DFT results

Crystal; Symmetry; System; Functional; Remark; Result; expt.
Cs2NiCl5; I4mm; -; r2SCAN+rVV10; -; largest atomic spin magnetic moment 0.851 Bohr magnetons; -
MoGaO4; I41md; (1 1 0) surface plane, slab thickness = 9.2 Å; optB88-vdW; -; computed energy band gap 0.0 eV; -
In5GaNAs5; P1; -; HSE06; -; computed energy of the lowest unoccupied state relative to the highest occupied state 0.072 eV; -
Al3NP2; P3m1; neutral Al vacancy (site 6 of 6), simulation box of 48 atoms; HSE06; doubtful: the moment doesn't fit the electron count, so bands are partly filled on this k-mesh; "computed maximum gap around the Fermi energy 0.584 eV; computed energy of the lowest unoccupied state relative to the highest occupied state 0.000 eV; net magnetic moment of the simulation cell (spin only) 2 Bohr magnetons; largest atomic spin magnetic moment 0.445 Bohr magnetons"; -
Mg2Zn4S3Se3; Pm; -; r2SCAN; -; "unit-cell edge length a 6.893 Å; unit-cell parameter b 3.976 Å; lattice constant c 9.716 Å"; -
PtCu3; I4/mmm; (1 0 0) surface plane, slab thickness = 5.6 Å; r2SCAN; -; "mean nearest-neighbour (NN) spacing 2.550 Å; z_max − z_min of the slab's atomic positions 3.728 Å; closest atom–atom distance 2.537 Å"; -
VRh3; Pm-3m; In replacing vanadium, 1 out of 8; PBEsol; -; energy of substitution 0.7 eV; -
RbHgBr3; C2/m; -; N12-SX; -; computed energy band gap 3.4 eV; -
Ag2V3S6Se; P-62m; (10-10) surface, 14.1 Å film; HSE06; -; computed energy band gap 0.0 eV; -
NbSn2TeS3Se2; Cm; -; rVV10; -; "electronic density of states near the Fermi level (within about 0.4 eV) 0.321 states/eV per atom; formation energy referenced to the C2/m phases of NbSn2S4Se2 and NbSn2Te4Se2 -5.239 meV/atom"; -
TaRh2; Cmmm; (1 0 0) surface plane, slab thickness = 5.8 Å; PBEsol; -; surface energy per unit area 3.0 J m⁻²; -
Ti4Ir4SiGe3; Pm; -; r2SCAN; -; "electronic density of states near the Fermi level (within about 0.4 eV) 0.630 states/eV per atom; formation energy referenced to the Pnma phases of TiIrSi and TiIrGe -2.387 meV/atom"; -
Co2AgCu; R3m; -; PET-OMat-S (machine-learned potential); -; "GH 52.84 GPa; aggregate Young's modulus Y (VRH) 141.0 GPa; single-crystal elastic constant C11 250.3 GPa; single-crystal elastic constant C12 114.5 GPa; single-crystal elastic constant C13 80.16 GPa; single-crystal elastic constant C33 228.8 GPa"; -
HfPtCuIn; F-43m; neutral interstitial B atom, simulation box of 32 atoms; LDA; -; electronic density of states near the Fermi level (within about 0.4 eV) 0.371 states/eV per atom; -
HfPd5Cu2; I4/mmm; (1 0 0) surface plane, slab thickness = 10.0 Å; HSE06; -; computed energy band gap 0.0 eV; -
Ga2Al3N5; C2/m; -; PBEsol; -; "computed maximum gap around the Fermi energy 2.405 eV; computed energy of the lowest unoccupied state relative to the highest occupied state 2.405 eV"; Ga2Al3N5 (alloy, P63mc): band gap 5.0 eV (film, 10 K, band-edge photoluminescence peak)
Cs6Na2Pb7Sb; Cm; middle pair; PBEsol; doubtful; pair association energy (negative favors association) 0.103 eV; -
CaGa2Al; Pnma; -; SevenNet-0 (machine-learned potential); -; heat of formation -0.4 eV/atom; -
Ra2PdO3; Immm; -; PET-MAD-S 1.6 (machine-learned potential); -; average volume per atom 19 Å^3/atom; -
In3GaBi4; P-43m; Ge substituting for Ga, 1 in 4; r2SCAN; -; energy of substitution 0.4 eV; -
Ti2Ag; I4/mmm; -; HSEsol; -; electronic density of states near the Fermi level (within about 0.4 eV) 0.415 states/eV per atom; -
ZrTiPd; I4mm; -; PBEsol; -; lowest optical phonon frequency at Γ (imaginary shown as negative) 133.1 cm^-1; -
PdAuSn4; P4/mmm; -; r2SCAN; -; heat of formation -0.2 eV/atom; -
Sc4AuSe3; P2/c; (1 1 0) surface plane, slab thickness = 9.8 Å; HSE06; -; electronic density of states near the Fermi level (within about 0.2 eV) 0.427 states/eV per atom; -